CsEuP4O12 (P21/c): theory against experiment

Volume
- calculated, r2SCAN meta-GGA: 13.99 Å³/atom
- expt.: 13.85 Å³/atom (293 K, diffraction)